First-principles data

Q: What does DD-RSH-CAM give for α-quartz GeO2 (P3121) (+3% biaxial strain in the (0001) plane, other dimensions held)?
A: The calculated E_gap is 7.94 eV.
When unstrained GeO2 (hexagonal, quartz type, P3121) is measured, the band gap is 6.6 eV.

Q: What does SOGGA give for delafossite AgInO₂?
A: The calculated E_gap is 0.24 eV.
Measurements on it find a band gap of 2.1 eV (3-layer polytype, powder, diffuse reflectance).

Q: What does DD-RSH-CAM give for Ca2STe (P4/mmm)?
A: The calculated E_gap is 3.09 eV.

Q: What does r²SCAN give for Nb3MoW2Ru3Ni3 (P-1)?
A: The calculated E_gap is 0.00 eV.

Q: What does HSE give for orthorhombic YPtAuAg (No. 22)?
A: The calculated E_gap is 0.00 eV.

Q: What does HSEsol give for rhombohedral BaSrPdAl (No. 160)?
A: The calculated E_gap is 0.00 eV.

Task: estimate the HISS result for InGaS3 (P21/m).
Answer: calculated E_gap 3.05 eV
In the lab, InGaS3 (P61) shows a band gap of 2.73 eV (imaging spectroscopic ellipsometry).

Task: estimate the DSH+SOC result for I4BrCl (C2).
Answer: calculated E_gap 1.92 eV